Calculated properties

DFT (r2SCAN) run on orthorhombic In4Al2O9 in Cmcm finished: volume = 11.6 Å³ per atom
hybrid DFT (HSE06) run on hexagonal Zn3MoN4 in P63mc finished: volume = 12.2 Å³ per atom [expt.: Zn3MoN4 (Pmn21): volume 12.33 Å³/atom (295 K, diffraction)]
DFT (r2SCAN) run on orthorhombic NaScSiO4 in Pnma finished: volume = 11.6 Å³ per atom
DFT (PBEsol) run on cubic Pu4Tc7Ge6 in Im-3m finished: volume = 16.5 Å³ per atom
DFT (r2SCAN) run on cubic MgCo2Ge in Fm-3m finished: volume = 12.2 Å³ per atom
DFT (r2SCAN) run on β-cristobalite-like CO2 finished: volume = 7.6 Å³ per atom [expt.: CO2 (Pa-3): volume 14.82 Å³/atom (150 K, diffraction)]
r2SCAN+rVV10 run on tetragonal ZrSiSe in I4/mmm finished: volume = 18.5 Å³ per atom [expt.: ZrSiSe (P4/nmm): volume 18.30 Å³/atom (diffraction)]
DFT (r2SCAN) run on hexagonal NaLuPt6Au2B2 in P6/mmm finished: volume = 16.4 Å³ per atom